DFT results

At the PBE level, Ti2Ni2GeSi (space group Pmn21) shows a density of states within about 0.4 eV of the Fermi level of 0.571 states/eV per atom. According to PET-OMAD-S (machine-learned potential), indium sulfide (In2S3) (space group Imm2) has a volume of 25.7 Å³ per atom. When In2S3 (R-3c) is measured, the volume is 21.83 Å³/atom (diffraction). According to PET-OMat-S+D3(BJ) (machine-learned potential), SrCaH4 (space group Pmn21) has a formation energy of -0.64 eV per atom. According to rev-vdW-DF2, an isolated sheet of manganese phosphorus trisulfide (MnPS3) (space group C2/m) (N = 2 layers) (remark: not the ground state) has a net magnetic moment of 1.00 μB per atom.